Simulation summary

trigonal magnesium phosphide in P$\bar{3}$m1 (-0.5% biaxial strain in the (0001) plane) was studied in GW (G0W0 from LDA), where its computed lowest direct bandgap equals 2.580 eV. As measured, unstrained Mg3P2 (Ia-3) has a band gap of 1.6 eV (approximate value). rhombohedral LiAgCl$_2$ in R$\bar{3}$m (+0.8% uniaxial strain along [1-100]) was studied in optB88-vdW (remark: without LO-TO splitting), where its highest-frequency Γ mode without LO–TO splitting equals 282 1/cm. Within PBE0@PBE, trigonal ordered In$_{0.5}$Ga$_{0.5}$P in P3m1 is found to have a computed band gap E$_g$ of 2.17 eV. Experimentally, In0.5Ga0.5P (alloy, F-43m) has a band gap of 1.98 eV. Within DFT (LDA), monoclinic Sn$_2$TiS$_6$ in C2/m (remark: doubtful: it includes the strain energy of another functional's geometry) is found to have a formation energy from the elements of -0.75 eV atom⁻¹. hexagonal zinc sulfide was studied in DFT-PBE, where its volume equals 20.2 Å³/atom. As measured, ZnS (P63mc) has a volume of 19.81 Å³/atom (diffraction). Within DFT-PBE, fluorite-type PtGa$_2$ in Fm$\bar{3}$m is found to have a volume of 18.1 Å³/atom. Experimentally, PtGa2 (Fm-3m) has a volume of 17.21 Å³/atom (diffraction). Within GFN1-xTB (tight binding), rhombohedral Ti$_4$C$_3$N in R$\bar{3}$m (-2.25% biaxial strain in the (0001) plane, other dimensions held) is found to have an E(ε) − E(0) of 19.18 meV/atom and a direction-averaged in-plane stress σ$_{ip}$ (positive for tension) of -15.23 GPa. monoclinic Co$_3$NiSi$_8$ in C2/m (+3% biaxial strain in the (100) plane) was studied in DFT-PBE, where its volume equals 13.4 Å³/atom. Within PBE+D3(BJ), hexagonal rubidium graphite in P6/mmm is found to have a computed band gap E$_g$ of 0.00 eV. Measurements on RbC8 (phase not stated) find a band gap of 0 eV (a metal, no gap). cubic Li$_2$AuGe in F$\bar{4}$3m (at 4.5 GPa) was studied in DFT-r2SCAN, where its volume equals 13.9 Å³/atom. In experiments on Li2AuGe (F-43m) at ambient pressure, the volume is 14.68 Å³/atom (diffraction). Within DFT-PBE, Hf3Zr2C4N in Cm (-1% biaxial strain in the (100) plane) is found to have an average DOS within approximately ±0.2 eV of the Fermi level of 0.157 states/eV per atom. Within PBE+D3(BJ), orthorhombic Mg$_3$Cd$_2$Zn$_3$S$_8$ in Cmm2 is found to have a CBM effective mass of 0.20 m0. orthorhombic NiPdGeSi in Pmn2$_1$ was studied in SevenNet-0 (machine-learned potential) (remark: doubtful: it relaxed to a cell whose proportions differ from the given one's by over 8%), where its min. optical phonon freq. at Γ (imag. as negative) equals 72.05 1/cm. hexagonal bismuth in P6$_3$/mmc was studied in PET-MAD-S 1.6 (machine-learned potential), where its volume equals 31.2 Å³/atom. In the lab, Bi (R-3m) shows a volume of 35.39 Å³/atom (diffraction). AlB3As4 in Imm2 was studied in rev-vdW-DF2, where its average DOS within approximately ±0.4 eV of the Fermi level equals 0.163 states/eV per atom. rhombohedral InGaPSb in R3m was studied in DFT (LDA), where its average DOS within approximately ±0.2 eV of the Fermi level equals 0.136 states/eV per atom.